First-principles data

| Crystal | Symmetry | measured | Method | Bulk modulus B0 [GPa] |
|---|---|---|---|---|
| rock-salt EuSe | - | bulk modulus = 48 GPa (cubic) | r2SCAN+D4 | 48 |
| LaB6 | Pm-3m | bulk modulus = 164 GPa (CaB6 type) | rev-vdW-DF2 | 177 |
| FeOCl | Pmmn | bulk modulus = 45 GPa (FeOCl type, 6 K, XRD equation of state) | optB86b-vdW, under hydrostatic pressure | 30 |
| 2H-SnS2 | P-3m1 | bulk modulus = 29 GPa (berndtite, single crystal, isothermal, linear P-V fit to 5 GPa, static compression) | vdW-DF2, Reuss's bound, as under hydrostatic pressure | 22 |
| B1 KCl | - | bulk modulus = 19.7 GPa (4.2 K) | SCAN | 22 |
| hexagonal close-packed Ti | - | bulk modulus = 110 GPa (commercial purity) | PBEsol, Reuss's bound at 300 K, on the crystal relaxed again in that | 116 |
| A15 Mo3Si | Pm-3n | - | revPBE+D3 | 277 |
| wakefieldite (CeVO4) | - | bulk modulus = 112 GPa (powder, high-pressure XRD) | r2SCAN0 | 125 |
| beta-CoAl | - | bulk modulus = 162 GPa | HSEsol | 136 |
| Ba4Ru3O10 | Cmce | bulk modulus = 113.3 GPa (X-ray diffraction to 5.4 GPa) | rVV10 | 105 |
| filled skutterudite LaRu4Sb12 | - | bulk modulus = 98 GPa | revPBE+D3 | 111 |
| Mg3Al2Si3O12 | Ia-3d | bulk modulus = 165 GPa (pyrope, powder, 298 K, Birch fit with B' fixed at 5, high-pressure X-ray diffraction) | PBE0 | 173 |